DFT results

Task: estimate the revTPSS result for beta-trilithium tantalate (at 5 gigapascals).
Answer: theoretical E_gap 4.62 eV
Experimentally, Li3TaO4 (C2/c) at ambient pressure has a smallest direct gap of 4.85 eV (diffuse reflectance).